First-principles data

RPBE predicts that a (001)-oriented CsRu3O6 surface (No. 11) (slab: large) (remark: relaxed again to a b axis 7% longer than its try's) has an adsorption energy of CO calculated with the RPBE functional of -0.25 eV.
r²SCAN+rVV10 gives alpha-gallium(II) telluride a net magnetization of 0.00 Bohr magnetons per atom.
r2SCAN meta-GGA predicts that CsIr2O6 (Fd-3m) has a calculated VBM–CBM gap of 0.00 eV.
HSE06+D3 predicts that ordered MgTe0.2Se0.8 (No. 160) has an average volume per atom of 20.4 Å³/atom.
r²SCAN+rVV10 predicts that Cd30SnSe21S11 (No. 8) has a ΔHf of -0.71 eV per atom.
r2SCAN meta-GGA predicts that a (40-3)-oriented LaTa2O6 surface (No. 12) has a work function Φ of 2.70 eV.
r²SCAN+U predicts that SrCa7PbCu7F32 (No. 3) has a bulk elastic modulus of 77 GPa.
r2SCAN meta-GGA gives Hf3Ni3Pt9In (P-6m2) an average volume per atom of 15.3 Å³/atom.
r²SCAN+U predicts that NiPtO3 (No. 14) has a density ρ of 9.78 g/cc and a decomposition energy ΔEd (compound minus competing phases) of 28 meV per atom.
SCAN predicts that cubic MnV2O4 (remark: the magnetic order is undecided) has a largest site-resolved magnetic moment of 3.88 Bohr magnetons and a magnetisation μ0M of 0.46 T. In experiments on it, the ordered moment is 4.2 μB (for Mn, roughly, at 5 K, by neutron diffraction, on a powder) and the saturation moment per atom is 0.293 μB (spinel).
r²SCAN+rVV10 predicts that a (010)-oriented ordered Ga1.5Al0.5O3 surface (No. 33) (atoms: as cut) has a semilocal IP of 7.82 eV and an electron affinity (semilocal DFT) of 4.15 eV.
r2SCAN meta-GGA gives a (211)-oriented Ti4Tc4Si7 surface (No. 139) a specific surface energy of 1.93 J m⁻².
r²SCAN+U (on a learned potential's structures, which DFT didn't relax again where its forces were small, with any size correction from that potential's own relaxations) predicts that Al4Mo2O9 (No. 165) (ion: Cu, by: interstitial, directions: 1) has a lowest energy barrier for long-range migration of interstitial Cu of 2.88 eV.
r²SCAN+rVV10 predicts that PbZn8Sn3O16 (No. 3) has a density ρ of 6.84 g/cc, a decomposition energy ΔEd (compound minus competing phases) of 6 meV per atom and an E_coh per atom of 4.27 eV per atom.
r²SCAN+rVV10 gives the (101) surface of CuInTeS (I212121) a specific surface energy of 0.48 J m⁻².
r2SCAN meta-GGA gives Cs2ZnGeS4 (No. 5) a ΔHf of -1.11 eV per atom.
r²SCAN+rVV10 predicts that VOF3 (Imm2) has an elastic shear modulus of 28 GPa and an E of 64 GPa.
r2SCAN meta-GGA gives CoTi2Te4 (No. 13) a bulk elastic modulus of 52 GPa.
r2SCAN meta-GGA predicts that zirconium monosilicide (No. 65) has a ΔHf of -0.93 eV per atom. In the lab, ZrSi (phase not stated) shows a formation enthalpy of -160 kJ/mol.
r2SCAN meta-GGA predicts that MgHf3C2N2 (R-3m) has a net magnetization of 0.00 Bohr magnetons per atom.
scattering in proportion to the density of states in r²SCAN with spin-orbit coupling gives K3Cu3W2S7 (No. 4) (temperature: 300) an undoped Seebeck coefficient at 300 K (scattering rate proportional to the DOS) of -130 uV/K.
HSE06 hybrid DFT gives RbCu3Se2 (No. 164) a calculated VBM–CBM gap of 2.39 eV.
r²SCAN+rVV10 gives CsTi3GaBi4 (P6/mmm) a bulk elastic modulus of 31 GPa.
the study of doping limits (r²SCAN, against HSE06's band edges) predicts that Mg6O5(O2) (P-3m1) has a Fermi-level limit for hole doping, measured upward from the top of the valence band of -0.56 eV.
r2SCAN meta-GGA predicts that Zr2NiSi4SbTe (P4mm) has a ΔHf of -0.64 eV per atom.
HSE06 hybrid DFT gives Li2CuAlP2 (P-4m2) a calculated VBM–CBM gap of 1.44 eV.
r²SCAN+rVV10 gives SnTe (Cmcm) an average volume per atom of 31.6 Å³/atom. Measurements on SnTe (Fm-3m) find a volume of 31.11 Å³/atom (diffraction).
r2SCAN meta-GGA gives a (120)-oriented ordered Cd0.25Zn0.75O surface (No. 31) a specific surface energy of 1.06 J m⁻².
r²SCAN+rVV10 gives the (111) surface of Li2FeO4 (Fd-3m) (atoms: as cut) a semilocal IP of 1.80 eV and an electron affinity (semilocal DFT) of 0.73 eV.
HSE06 hybrid DFT predicts that Ba3SrCaO(O2)4 (No. 129) has a calculated minimum vertical gap between the valence and conduction bands of 4.01 eV.
r²SCAN+U gives Na3Mo4O12 (R-3) a bulk elastic modulus of 35 GPa.
the study of doping limits (r²SCAN, against HSE06's band edges) predicts that Mg6Se5S (No. 12) has an n-type doping limit (E_CBM − EF) of -0.23 eV, a Fermi-level limit for hole doping, measured upward from the top of the valence band of -0.01 eV and a higher of the two doping limits, each measured into the gap from its band edge of -0.01 eV.